DFT results

compound & space group & system & method & theoretical bandgap energy [eV] & observed \\
\hline
VO2(B) & C2/m & +1.8% shear strain between [010] and [001] & PBEsol & 0.00 & VO2 (C2/m): band gap 0.6 eV (give or take 0.1, in a phase that strain holds, at an unstated temperature, by infrared spectroscopy and ellipsometry, on a twinned crystal) \\
FeMnPt6 & P4/mmm & +0.5% isotropic strain within the (100) plane & PBEsol & 0.00 & - \\